C₂₀H₁₂Br₂N₄O₄ [No. 9] | rVV10 | lattice constant a: 10.77 Å | lattice constant b: 9.374 Å | lattice constant c: 18.21 Å | density: 1.937 g/cm³ | mean distance to the nearest neighbour: 1.210 Å | β of the conventional cell: 97.14 °; vs experimental value: a = 11.369, b = 9.356, c = 18.41 Å (single crystal, 293.1 K, single-crystal diffraction, on the paper's own axes)